DFT results

Compound & Symmetry & System & Functional & Remark & Computed electronic band gap [eV] & expt. \\
\hline
SnWO5 & C2 & - & hybrid DFT (HSE06) & - & 3.7 & - \\
brookite TiO2 & - & - & hybrid DFT (HSE06) & - & 3.9 & band gap = 3.2 eV (brookite, direct) \\
Zr2CN & Pmmn & - & DFT (LDA) & - & 0.0 & - \\
ordered Si0.5Ge0.5 & I-4m2 & in the SiSn lattice & LDA (VWN) & - & 0.0 & Si0.5Ge0.5 (alloy, amorphous): optical gap = 1.45 eV (film, hydrogenated a-Si,Ge:H, about 50 at.% Ge, glow discharge, Tauc plot) \\
NbWIr6 intermetallic & P-6m2 & under uniaxial strain of -2% in the [0001] direction & WC & - & 0.0 & - \\
PbSc2B2O7 & R32 & - & DFT-PBE & - & 4.1 & - \\
Li3In intermetallic & Fm-3m & - & revPBE & - & 0.0 & - \\
HfSnO4 (hafnium tin oxide) & P4/mmm & under an applied pressure of 8 GPa & DFT (LDA) & - & 0.7 & - \\
CdI2-type HfS2 & - & +2.4% equibiaxial strain in (0001), other strain components zero & HSE06@PBE & - & 2.0 & unstrained HfS2 (P-3m1): band gap = 1.9 eV \\
Al4N3P & Pm & under biaxial strain of +1.5% in the (001) plane & DFT-PBE & - & 0.6 & - \\
ordered Ge0.625Si0.375 & R3m & - & TPSS & - & 0.3 & - \\
CuAlBr4 (copper aluminum bromide) & Cmmm & - & PBE+D3(BJ) & - & 0.5 & CuAlBr4 (P-42c): optical gap = 4.39 eV (powder, diffuse reflectance onset) \\
PdNiGe2 (palladium nickel germanide) & Pmn21 & [100], [001] shear strain component = +5.4% & DFT-PBEsol & - & 0.0 & - \\
SnPtSSe3 & - & sheet & DFT (r2SCAN) & - & 1.0 & - \\
Fe6PtNi intermetallic & P4/mmm & - & PBE+rVV10L & - & 0.0 & - \\
ordered Cd0.5Hg0.5Br2 & P-4m2 & under biaxial strain of +0.75% in the (001) plane & GW (G0W0 from PBE) & - & 3.1 & - \\
ordered Si0.5Ge0.25Sn0.25 & P-4m2 & under biaxial strain of +1.5% in the (001) plane & LAK & - & 0.6 & - \\
LiBiHf2O6 & C2/m & - & HSE06@PBE & - & 4.3 & - \\
stage-2 lithiated graphite (LiC12) & - & under uniaxial strain of +2.4% in the [1-100] direction & GFN1-xTB (tight binding) & - & 0.0 & unstrained LiC12 (P6/mmm): band gap = 0 eV (a metal, no gap) \\
ZrTi2N3 (zirconium titanium nitride) & P-3m1 & P3m1-type order, 17% pairs of dissimilar atoms & DFT-PBE & - & 0.0 & - \\
Mn2CoNi intermetallic & Pmmm & under biaxial strain of +1.5% in the (100) plane & WC & - & 0.0 & - \\
GeSc2Se2Te2 & Imm2 & uniaxial [001] strain of -3.6%, laterally clamped & DFT-PBE & - & 0.3 & - \\
MnNiP (manganese nickel phosphide) & P-62m & under biaxial strain of -1.5% in the (0001) plane & DFT (LDA) & - & 0.0 & - \\
Au2PbS3 (gold lead sulfide) & Cc & under uniaxial strain of +1% in the [010] direction & HSE06@PBE & - & 0.8 & - \\
SrLaAlO4 (strontium lanthanum aluminum oxide) & I4mm & - & GW (G0W0 from PBE) & - & 5.1 & - \\
PtPd intermetallic & P4/mmm & in the FePd lattice & DFT-PBE & - & 0.0 & - \\
In2GeHfO7 & Cm & - & PBE0@PBE & - & 4.7 & - \\
elpasolite Cs2LiLaCl6 & - & - & HSE06@PBE & doubtful: the result may have an error that comes from the set-up or the analysis & 8.3 & - \\
SnSi2Ge3 & P3m1 & under uniaxial strain of -1% in the [0001] direction & DFT (r2SCAN) & doubtful: so small a gap may close between the k-points & 0.1 & - \\
BP & P-6m2 & - & DFT (LDA) & - & 0.5 & BP (zincblende, F-43m): band gap = 2.1 eV (300 K) \\
Sc2InAlN4 (scandium indium aluminum nitride) & Pmmm & under biaxial strain of +1.5% in the (001) plane & GW (G0W0 from PBE) & - & 1.6 & - \\
ordered Hf0.2Zr0.8N & I4/m & under uniaxial strain of -1% in the [001] direction & DFT-PBE & - & 0.0 & - \\